Computed values

ZnCd₅O₆ (space group P31m) was studied in r²SCAN, where its V/N equals 15 Å3/atom.
TiAu₂Cd (space group Fm3̄m) was studied in PET-OMat-S (machine-learned potential), where its min. optical phonon freq. at Γ (imag. as negative) equals 80.69 1/cm.
As measured, CdTe (P63mc) has a band gap of 1.47 eV (film, UV-Vis absorption). Within HSE, wurtzite CdTe (space group P6₃mc) (ε_biax = +3% in the (112̄0) plane, all other strains zero) is found to have a theoretical bandgap of 1.2 eV.
Within GGA-PBEsol, Mo₂IrNi (space group Pmmm) is found to have a N(E) within ~0.2 eV of E_F of 0.724 states/eV per atom, a ⟨v_F⟩ of 3.847 10⁵ m/s, an isotropic shear modulus μ (Hill approximation) of 144.1 GPa, an E_Hill of 372.6 GPa, a polycrystalline Poisson's ratio ν (Hill average) of 0.293 and an isotropic aggregate V_P of 6.061 km s⁻¹.